DFT results

When Gd$_{2}$Hf$_{2}$O$_{5}$S$_{2}$ (I4/mmm, #139) is calculated with DFT (r2SCAN) (remark: without LO-TO splitting), the maximum zone-center phonon frequency (no LO-TO splitting) is 864 cm^-1. When Fe$_{2}$Si (P$\bar{3}$m1, #164) is calculated with DFT (r2SCAN) (remark: without LO-TO splitting), the maximum zone-center phonon frequency (no LO-TO splitting) is 380 cm^-1. We ran DFT (r2SCAN) on LaAuGe (P6$_{3}$mc, #186) (remark: without LO-TO splitting) and found that its maximum zone-center phonon frequency (no LO-TO splitting) is 184 cm^-1. When K$_{2}$LiIrCl$_{6}$ (P$\bar{3}$m1, #164) is calculated with r2SCAN+rVV10 (remark: has imaginary modes; without LO-TO splitting), the maximum zone-center phonon frequency (no LO-TO splitting) is 354 cm^-1. We ran DFT (r2SCAN) on BeZnSi2P4 (I-4) (remark: without LO-TO splitting) and found that its maximum zone-center phonon frequency (no LO-TO splitting) is 558 cm^-1. We ran r2SCAN+U on perovskite Mn$_{2}$CrSbO$_{6}$ (remark: without LO-TO splitting) and found that its maximum zone-center phonon frequency (no LO-TO splitting) is 725 cm^-1. We ran DFT (r2SCAN) on CuGaOS (P2$_{1}$/c, #14) (remark: has imaginary modes; without LO-TO splitting) and found that its maximum zone-center phonon frequency (no LO-TO splitting) is 796 cm^-1. When BN (P63/mmc) is calculated with r2SCAN+rVV10 (remark: has imaginary modes; without LO-TO splitting), the maximum zone-center phonon frequency (no LO-TO splitting) is 1373 cm^-1. As measured, it has a highest zone-centre phonon of 1370 cm⁻¹ (hexagonal, Lorentz oscillator parameters from literature infrared data). We ran DFT (r2SCAN) on NbN (Fm-3m) (remark: has imaginary modes; without LO-TO splitting) and found that its maximum zone-center phonon frequency (no LO-TO splitting) is 384 cm^-1. When CdZnSe2 (P3m1) is calculated with r2SCAN+rVV10 (remark: without LO-TO splitting), the maximum zone-center phonon frequency (no LO-TO splitting) is 213 cm^-1. When ScAl$_{2}$F$_{9}$ (P$\bar{3}$m1, #164) is calculated with DFT (r2SCAN) (remark: without LO-TO splitting), the maximum zone-center phonon frequency (no LO-TO splitting) is 738 cm^-1. When GeMoO$_{4}$ (I4$_{1}$md, #109) is calculated with r2SCAN+U (remark: without LO-TO splitting), the maximum zone-center phonon frequency (no LO-TO splitting) is 801 cm^-1. When tetragonal LaOF (P4/nmm, #129) is calculated with DFT (r2SCAN) (remark: without LO-TO splitting), the maximum zone-center phonon frequency (no LO-TO splitting) is 490 cm^-1. We ran DFT (r2SCAN) on B2 YMg (Pm$\bar{3}$m, #221) (remark: without LO-TO splitting) and found that its maximum zone-center phonon frequency (no LO-TO splitting) is 229 cm^-1. We ran DFT (r2SCAN) on Ag$_{2}$CuPtO$_{4}$ (P2/m, #10) (remark: without LO-TO splitting) and found that its maximum zone-center phonon frequency (no LO-TO splitting) is 673 cm^-1. When wurtzite BeTe is calculated with DFT (r2SCAN) (remark: without LO-TO splitting), the maximum zone-center phonon frequency (no LO-TO splitting) is 501 cm^-1. When BeTe (F-43m) is measured, the highest zone-centre phonon is 461 cm⁻¹ (film, Raman scattering).